[EAM (force field)] cubic Au [Fm-3m, No. 225], -1.5% biaxial strain in the (110) plane: strain energy = 4.028 meV per atom, ⟨σ_∥⟩ (tension positive) = -2.506 GPa
[PBEsol] rock-salt PbTe (remark: doubtful): mean electronic dielectric constant ε_∞ = 30.33, directionally averaged lattice thermal conductivity κ_L at 300 K = 2.530 W/(m·K), average lattice thermal conductivity of the isotopically pure crystal at 300 K = 2.541 W/(m·K), long-wavelength refractive index n_∞ averaged over polarisation directions = 5.507 [measured: electronic permittivity 33 (300 K), thermal conductivity 2.5 W/(m K) (300 K), refractive index 5.5 (at 10600 nm, 298 K)]